First-principles data

SrMnNiAs2 (space group #119) by PBEsol+SOC => net magnetic moment μ 0.58 Bohr magnetons per atom
TaW2S4Se2 (space group #156), biaxially strained by +2.25% in the (0001) plane, cell otherwise fixed by DFT (r2SCAN) => density of states N(E) averaged over approximately E_F ± 0.2 eV 0.270 states/eV per atom
La3CuZrS7 (space group #173), (10-10)-plane biaxial strain: +2.4% by hybrid DFT (HSE06) => computed E_gap 2.82 eV
Pt7Ni4 (space group #2) by vdW-DF-cx (remark: doubtful: it includes the strain energy of another functional's geometry) => ΔH_f -0.04 eV per atom
MgScAg2 (space group #123) by PET-OMat-S (machine-learned potential) => bulk modulus B 66 GPa
ordered Ta1.5Nb0.5Mo (space group #139), (001)-plane biaxial strain: +1% by AM05 => density of states N(E) averaged over approximately E_F ± 0.4 eV 1.017 states/eV per atom
Fe2Si (space group P-3m1), -1.6% uniaxial strain along [0001] by DFT (LDA) => computed E_gap 0.00 eV
Cd4Zn4Se7Te (space group P3m1) by PET-OMat-S (machine-learned potential) => ΔH_f -0.61 eV per atom
wolframite-type InNbO4 by DFT (PBEsol) => V/N 12.1 Å^3/atom; vs measured: volume = 11.96 Å³/atom (diffraction)
Hf2ZrGeO8 (space group #65) by hybrid DFT (HSE06) => computed E_gap 4.17 eV
In7Te10 (space group R32), at 6 GPa by DFT (PBEsol) => m_e* 0.33 mₑ
C2HgN2S2 (space group C2/m) by rev-vdW-DF2 => m_e* 0.90 mₑ
Ga5BP4Sb2 (space group #156) by DFT (r2SCAN) => V/N 21.4 Å^3/atom
rock-salt RbF by AM05 => m_e* 0.47 mₑ
ordered Ga0.5Al0.5N (space group #8), (100)-plane biaxial strain: +0.75% by MACE-MPA-0 (machine-learned potential) => E_strained − E_unstrained 1.584 meV per atom, ⟨σ_∥⟩ (tension positive) 2.991 GPa
AuSi4Sb2 (space group C2/m), -2% biaxial strain in the (001) plane by hybrid DFT (HSE06) => density of states N(E) averaged over approximately E_F ± 0.2 eV 0.213 states/eV per atom, E_strained − E_unstrained 9.448 meV per atom, ⟨σ_∥⟩ (tension positive) -3.633 GPa
TaFeN4 (space group #18), in the FeRuN4 lattice by hybrid DFT (HSE06) => density of states N(E) averaged over approximately E_F ± 0.4 eV 0.241 states/eV per atom
RbAgF6 (space group #148) by DFT (PBEsol) => V/N 15.8 Å^3/atom
Sn6CuTeSe (space group #174) by DFT (r2SCAN) => V/N 26.4 Å^3/atom
AgCuHgSnSe4 (space group Ama2) by DFT (LDA) => V/N 25.5 Å^3/atom
ZrTiN2H2 (space group #99) by hybrid DFT (HSE06) (remark: doubtful: it includes the strain energy of another functional's geometry) => ΔH_f -0.89 eV per atom
Zr3IrCoNiAl3 (space group #174) by DFT (PBEsol) => ΔH_f -0.74 eV per atom
stannite CuMn2InSe4, [110] axis strained uniaxially by -0.5% by MACE-MPA-0 (machine-learned potential) => V/N 25.6 Å^3/atom
MnAgCu2 (space group #166), under 15 GPa pressure by DFT (r2SCAN) => net magnetic moment μ 0.00 Bohr magnetons per atom